DFT results

- PtTe (P4_2/mmc): r²SCAN formation energy from the elements -0.3 eV/atom
- LaPdSi2 (Cmcm): r²SCAN formation energy from the elements -0.9 eV/atom
- Cs2TlMoF6 (Fm-3m): r2SCAN+U formation energy from the elements -2.8 eV/atom
- Fe5Al8 (I-43m): r²SCAN formation energy from the elements -0.2 eV/atom
- Cu2SiSeS2 (Imm2): B3LYP formation energy from the elements -0.5 eV/atom
- In5As3S3 (Cm): r²SCAN formation energy from the elements -0.5 eV/atom
- VB2O4 (P2_1/c): r2SCAN+U formation energy from the elements -2.5 eV/atom
- Ba2SiTe4 (P21/m): r2SCAN+rVV10 formation energy from the elements -1.3 eV/atom
- LiBaSbS3 (Pbam): r²SCAN formation energy from the elements -1.4 eV/atom
- BaSe3 (P-421m): r2SCAN+rVV10 formation energy from the elements -1.3 eV/atom
- CaNi2Ge2 (I4/mmm): GGA-PBEsol formation energy from the elements -0.6 eV/atom
- Y3Cu4Si4 (Immm): r²SCAN formation energy from the elements -0.7 eV/atom
- SrPdCuAl5 (P4mm): r²SCAN formation energy from the elements -0.4 eV/atom
- LaCuTeS (P2_1/c): r2SCAN+rVV10 formation energy from the elements -1.5 eV/atom
- CsAu3Pb4 (Cmcm): r²SCAN formation energy from the elements -0.2 eV/atom
- CrPt6Al (P4/mmm): r²SCAN formation energy from the elements -0.5 eV/atom
- HfZrN2 (P63/mmc): r²SCAN formation energy from the elements -2.0 eV/atom
- KTbGeS4 (P21): r²SCAN formation energy from the elements -1.5 eV/atom
- KV2I6 (P-31m): r²SCAN formation energy from the elements -1.0 eV/atom
- Al2HfF6 (P-3m1): HSE06+D3 formation energy from the elements -2.9 eV/atom
- Bi4Te3S3 (R3m): r2SCAN+rVV10 formation energy from the elements -0.4 eV/atom
- InCrF6 (R-3): r2SCAN+U formation energy from the elements -2.9 eV/atom
- Ba3Bi5 (Fdd2): r2SCAN+rVV10 formation energy from the elements -0.9 eV/atom
- Dy5Co2Au (I4/mcm): r²SCAN formation energy from the elements -0.3 eV/atom
- kesterite Cu2ZnSnSe4 (I-4): HSE formation energy from the elements -0.5 eV/atom [lab value: formation enthalpy = -392 kJ/mol, or -0.5079 eV/atom (calorimetry of direct synthesis from the elements)]
- beta-zirconium nitride iodide: optB86b-vdW formation energy from the elements -1.5 eV/atom
- Hf2NbTe2 (I4/mmm): r2SCAN+D4 formation energy from the elements -0.7 eV/atom
- Al2SiTe (I-42d): r²SCAN formation energy from the elements -0.2 eV/atom
- MgHf3N4 (C2/m): r²SCAN formation energy from the elements -1.8 eV/atom
- beta-bismuth tetratitanate: HSE formation energy from the elements -2.6 eV/atom
- Zr6MnBi2 (P-62m): r2SCAN+rVV10 formation energy from the elements -0.4 eV/atom
- InSn2I5 (I4/mcm): r2SCAN+rVV10 formation energy from the elements -0.5 eV/atom